Q: What does PBE give for 1H-CaAlSi (+1.5% (0001) biaxial strain)?
A: The cell parameter a is 4.268 Å, the lattice constant c is 4.342 Å, the density ρ is 2.306 g/cm³, the mean distance to the closest neighbouring atom is 2.738 Å, the shortest center-to-vertex distance in the Ca coordination polyhedron is 3.284 Å and the longest Ca bond length in the first coordination shell is 3.284 Å.
Experiment gives unstrained CaAlSi (hexagonal 1H, flat AlSi planes, P-6m2) a = 4.196, c = 4.414 Å (single crystal, synchrotron x-ray and neutron diffraction).

Task: estimate the PBEsol result for Na3ScF6 (space group Fm-3m) (remark: doubtful).
Answer: hole conductivity effective mass (directional harmonic mean) 3.688 m_0

Q: What does r2SCAN give for Y₂TaNbO₈ (space group P2)?
A: The mean atomic volume is 12.3 Å3/atom.

Q: What does PBE+D3(BJ) give for ordered GaSe₀.₇₅S₀.₂₅ (space group P6̄m2)?
A: The E_form is -0.59 eV/atom.

Task: estimate the PBEsol result for LiMg (space group P6̄m2).
Answer: mean atomic volume 21.1 Å3/atom

Q: What does PET-OMAD-S (machine-learned potential) give for delafossite CuInO2 (space group R-3m) (+2.25% biaxial strain in the (0001) plane)?
A: The lowest q = 0 optical phonon frequency ν_opt (minus sign if imaginary) is 116.8 1/cm.

Task: estimate the MACE-MPA-0 (machine-learned potential) result for BaCuO₂ (space group Cmcm).
Answer: E_form -1.77 eV/atom

Task: estimate the r2SCAN result for FeCo7 (space group P4/mmm) (-1.5% uniaxial strain along [100]).
Answer: magnetic moment per atom 1.91 Bohr magnetons per atom